1. Mg4AuBi2Sb3 (Pm), +2.4% strain applied along the [100] axis: PBE average volume per atom 31 Å³ per atom
2. Cu2Ag5In3 (Pm), -3% biaxial strain in the (001) plane: MACE-MPA-0 (machine-learned potential) average volume per atom 19 Å³ per atom
3. In2GaAsSb2 (Pmn2_1): PET-OMat-S (machine-learned potential) average volume per atom 32 Å³ per atom
4. LiPSe2 (Cc): PBE average volume per atom 22 Å³ per atom
5. In3PAs2 (P3m1): PBE+D3(BJ) average volume per atom 28 Å³ per atom
6. Cd2STe (P-4m2): PET-OMat-S (machine-learned potential) average volume per atom 31 Å³ per atom
7. PbSi7C8 (P3m1), -3% strain applied along the [0001] axis: PBE average volume per atom 11 Å³ per atom
8. MnP-type NiSi (Pnma), +3% biaxial strain in the (001) plane: PBEsol average volume per atom 12 Å³ per atom; vs experiment: unstrained NiSi (Pnma): volume 12.15 Å³/atom (diffraction)
9. Tm3Co2Ni2C7 (Cmcm): PBE average volume per atom 10 Å³ per atom
10. CdZn5O6 (Cm), -0.8% strain applied along the [001] axis: PET-MAD-S 1.6 (machine-learned potential) average volume per atom 12 Å³ per atom
11. Ga2AsN (P-4m2): PBE average volume per atom 17 Å³ per atom
12. TiPtS4 (P2/m): PBE+rVV10L average volume per atom 19 Å³ per atom